Computed values

Calculations on TiTa<sub>2</sub>Sb (Ama2) with mBEEF yield a theoretical bandgap of 0.0 eV. With DFT-PBEsol, we obtain for La<sub>3</sub>As<sub>2</sub>Sb (P-3m1) an electronic DOS in a window of about ±0.2 eV centered on the Fermi energy of 0.170 states/eV per atom, an arithmetic mean of the Voigt and Reuss shear moduli of 37.24 GPa, an E<sub>Hill</sub> of 94.03 GPa, an elastic stiffness constant C<sub>11</sub> of 111.6 GPa, an elastic stiffness constant C<sub>12</sub> of 35.15 GPa and an elastic stiffness constant C<sub>13</sub> of 50.26 GPa. With TM, we obtain for Ti<sub>3</sub>Mn<sub>3</sub>IrRh<sub>2</sub>Sn<sub>3</sub> (Imm2) (remark: doubtful: the cell isn't fully relaxed) an effective mass of electrons of 1.92 m_0. With GFN1-xTB (tight binding), we obtain for InGaN<sub>2</sub> (R-3m) (-0.8% (10-10) biaxial strain) a mean atomic volume of 12 A^3/atom. Calculations on rhombohedral RbLi₂SbBr₆ (R3̄, #148) (ε_biax = +0.8% in the (0001) plane) with DFT-PBEsol yield a lowest zone-centre optic mode frequency (negative when imaginary) of 39.57 cm-1. With SCAN, we obtain for Cu<sub>2</sub>Sn (Fm-3m) a mean atomic volume of 18 A^3/atom. With DFT-HSE06, we obtain for MoP (P-6m2) (+2% (11-20) biaxial strain) a theoretical bandgap of 0.0 eV. Measurements on unstrained MoP (P-6m2) find a band gap of 0 eV (a metal, no gap). With DFT-HSE06, we obtain for Nb<sub>3</sub>WO<sub>8</sub> (Pm-3m) (uniaxial strain ∥ [111]: +2.4%) a mean atomic volume of 10 A^3/atom.